According to DFT-HSE06, Ca₂SnTe₃ (space group Immm) has a calculated minimum direct energy gap of 1.63 eV and a calculated electronic band gap E_g with SOC included of 1.50 eV.
At the DFT-r2SCAN level, the (21-30) surface of Sc2PN (space group P63/mmc) shows a surface energy γ of 1.22 J m⁻².
At the r2SCAN+rVV10 level, DyY₃S₆ (space group P2₁/m) shows a modulus of elasticity in shear of 34 GPa and an elastic modulus of 90 GPa.
At the r2SCAN+rVV10 level, SrSnAs₂(111) (space group C2/c) shows a surface energy γ of 0.64 J m⁻².
At the DFT-r2SCAN level, Mo₉HgB₉ (space group Imma) shows a net spin moment of 0.00 μB per atom.
According to DFT-r2SCAN, Pd₃S₈ (space group R-3) has a net spin moment of 0.00 μB per atom.
According to DFT-r2SCAN, LiYHf₅Zr₁₀O₃₀ (space group P1) has an E_coh of 7.40 eV atom⁻¹.
According to HSEsol, SrTh₃CN₃ (space group Pm-3m) has a net spin moment of 0.00 μB per atom.
At the r2SCAN+rVV10 level, the (001) surface of Zr2VW2ReO16 (space group P-1) shows a semilocal ionization energy of 8.89 eV and a semilocal EA of 7.50 eV.
At the DFT-r2SCAN level, LiCdAl₃P₄ (space group P-43m) shows a volumetric mass density of 2.99 g/cc, an energy relative to the most stable decomposition products of 61 meV/atom and an E_coh of 3.62 eV atom⁻¹.
According to a search for surface states (r2SCAN), pyrochlore yttrium zirconate (remark: a learned potential puts a cut that couldn't be used 0.30 J/m² lower) has a surface band gap (semilocal DFT) of 1.87 eV.
At the DFT-r2SCAN level, CsTi₃O₆ (space group Immm) shows a Wulff-averaged surface energy of 0.52 J m⁻², an area fraction of the dominant facet family in the Wulff shape of 42 %, an equilibrium crystal shape (ECS) flatness of 2.19, an equilibrium crystal shape (ECS) elongation of 1.46, a Wulff shape sphericity Ψ of 0.79 and a formation energy at a particle size of 5 nm of -3.051 eV atom⁻¹.
At the DFT-r2SCAN level, Sc6Ti21C26 (space group Fm-3m) shows a compression modulus of 228 GPa.
At the r2SCAN+rVV10 level, FeSb8(BF4)7F36 (space group Cm) shows a compression modulus of 16 GPa.
According to r2SCAN+D4, thorium ditelluride (space group P-3m1) has an atomic volume of 40.7 A^3/atom.
At the DFT-r2SCAN level, the (1-10) surface of Sr4CdSn11O16 (space group P1) shows a surface energy γ of 0.38 J m⁻².
According to DFT-HSE06, Li3Bi (space group Pm-3m) has a net spin moment of 0.00 μB per atom.
According to DFT-r2SCAN, the (111) surface of MgMnGa2 (space group P4/mmm) has a surface energy γ of 0.96 J m⁻².
At the DFT-r2SCAN level, copper indium disulfide(120) (space group Pna2₁) shows a molecular H₂ adsorption energy (DFT, r2SCAN) of -0.07 eV.
At the r2SCAN+rVV10 level, carbon dioxide (space group Cmce) shows an atomic volume of 13.5 A^3/atom. In experiments on CO2 (Pa-3), the volume is 14.82 Å³/atom (150 K, diffraction).
According to DFT-r2SCAN, Zr₂N₂Po (space group P4₂/nmc) has a compression modulus of 112 GPa.
At the DFT-r2SCAN level, LiCuAlBS₄ (space group Pc) shows an electron effective mass for density of states calculations of 1.49 m₀, a density of states effective mass of holes m_dh of 5.33 m₀, a minimum energy separation to the next conduction band for states near the CBM of 0.46 eV, a lightest principal electron mass of 0.62 m₀, an electron effective mass in the heaviest direction of 4.45 m₀ and a splitting between the spin-up and spin-down conduction band minima of 0.00 eV.
At the DFT-r2SCAN level, a neutral Ca vacancy in Ca2Mg2PtAs3 (space group P63/mmc) (Ca-rich) shows an E_f of 4.85 eV.
According to r2SCAN+U, Ni6Sc2O9 (space group P-31m) has a volumetric mass density of 5.70 g/cc and an energy relative to the most stable decomposition products of 55 meV/atom.